{"formula": "CrZr2O4(AsO4)2", "sg": "Pbcn", "xc": "DFT-r2SCAN", "crystallographic density D_x [g/cm^3]": 3.41, "formation energy with respect to competing phases [meV per atom]": -11, "cohesive energy [eV/atom]": 5.51}
{"formula": "AsCuF6N2", "sg": "No. 62", "case": "no spin", "xc": "r2SCAN+rVV10", "ΔE_f [eV/atom]": -1.7}
{"formula": "Au3CuTi4", "sg": "No. 99", "xc": "DFT-r2SCAN", "atomic volume [Å^3/atom]": 16}
{"formula": "B3MoTa", "sg": "No. 63", "xc": "DFT-r2SCAN", "ΔE_f [eV/atom]": -0.6}
{"formula": "BiO2Pd", "sg": "No. 11", "xc": "HSE06 with spin-orbit coupling", "E_g(HSE06) − E_g(HSE06+SOC) [eV]": 0.00}
{"formula": "C9F6HfNaSc8W3", "sg": "No. 8", "xc": "DFT-r2SCAN", "ΔE_f [eV/atom]": -1.7}
{"formula": "inverse perovskite InLa3O", "case": "(110) surface", "xc": "DFT-r2SCAN", "γ_surf [J/m2]": 1.1}
{"formula": "CuNi12TaZn2", "sg": "No. 139", "xc": "DFT-r2SCAN", "net magnetization [μ_B/atom]": 0.3}
{"formula": "Al17Co6Ge3Ru2", "sg": "No. 38", "xc": "DFT-r2SCAN", "computed bandgap [eV]": 0.0}
{"formula": "C40 Ge2Nb", "measured": "band gap = 0 eV (a metal, no gap)", "xc": "DFT-r2SCAN", "computed bandgap [eV]": 0.0}
{"formula": "BaSrIr", "sg": "F-43m", "xc": "r2SCAN+rVV10", "net magnetization [μ_B/atom]": 0.0}
{"formula": "NbTcO4", "sg": "Pbcn", "xc": "DFT-r2SCAN", "atomic volume [Å^3/atom]": 11}
{"formula": "TaGe2", "sg": "P6222", "case": "dilute Al solute", "xc": "DFT-r2SCAN", "enthalpy of solution of Al substituting for Ta [eV]": 2.02, "solution energy of Al on the Ta site at saturation [eV]": 2.29, "relaxation volume of Al on the Ta site [Å^3]": 2.3, "binding energy E_bind of the Al–vacancy pair (Al on the Ta sublattice) [eV]": 0.43}
{"formula": "forsterite (Mg2O4Si)", "sg": "No. 62", "measured": "band gap = 8.8 eV (forsterite, 298 K, approximate value)", "xc": "DFT-r2SCAN", "computed bandgap [eV]": 5.7}
{"formula": "AgAlTe2", "sg": "No. 122", "measured": "band gap = 2.2 eV (chalcopyrite)", "xc": "DFT-HSE06", "computed direct gap E_g^dir [eV]": 2.12, "computed band gap with SOC [eV]": 1.92}
{"formula": "F2NaTl", "sg": "No. 63", "case": "no spin", "xc": "DFT-r2SCAN", "crystallographic density D_x [g/cm^3]": 4.73, "cohesive energy [eV/atom]": 3.52}
{"formula": "H3MgNa", "sg": "No. 194", "xc": "r2SCAN+rVV10", "net magnetization [μ_B/atom]": 0.0}
{"formula": "GeO8Ti3", "sg": "No. 115", "case": "(201) surface", "xc": "DFT-r2SCAN", "γ_surf [J/m2]": 0.9}
{"formula": "BaHf6N8", "sg": "No. 25", "xc": "r2SCAN+rVV10", "atomic volume [Å^3/atom]": 14}
{"formula": "N7Sc5", "sg": "No. 123", "case": "(001) surface", "xc": "DFT-r2SCAN", "ionization potential (IP) [eV]": 3.6}
{"formula": "In2KLa2N3Y2", "sg": "No. 166", "xc": "DFT-r2SCAN", "remark": "the magnetic order is undecided", "largest atomic magnetic moment [μ_B]": 0.08, "magnetization [T]": 0.05, "magnitude of the spin polarisation P at the Fermi energy [%]": 30}
{"formula": "Ca3MgCdO5", "sg": "Cm", "xc": "a search for surface states (r2SCAN)", "computed in-gap extent of unoccupied surface states below the bulk CBM [eV]": 0.37, "computed energy by which filled surface states extend into the bandgap [eV]": 0.18, "computed combined extension of occupied and unoccupied surface states into the gap [eV]": 0.55}
{"formula": "BaCaO4Si", "sg": "No. 62", "xc": "DFT-r2SCAN", "modulus of rigidity (G) [GPa]": 41, "Young's modulus [GPa]": 106}
{"formula": "ZrRuIr2", "sg": "P4/mmm", "case": "(111) surface", "xc": "DFT-r2SCAN", "work function [eV]": 4.5}